PET-MAD-S 1.6 (machine-learned potential) gives Al12As9SbP2 (Pm) a ΔHf of -0.59 eV atom⁻¹.
As measured, Sb (R-3m) has a volume of 29.96 Å³/atom (4 K, diffraction). PBEsol gives A7 Sb a cell volume per atom of 29.6 Å^3/atom.
r2SCAN+rVV10 predicts that CoIr (P4/mmm, tetragonal) has a calculated band gap of 0.00 eV.
Experiment gives WS2 (P63/mmc) a band gap of 2.73 eV (monolayer, two-photon absorption). HSE06@PBE gives a two-dimensional (2D) nanosheet of tungstenite (WS2) (P63/mmc, hexagonal) (4 layers) a calculated band gap of 1.63 eV.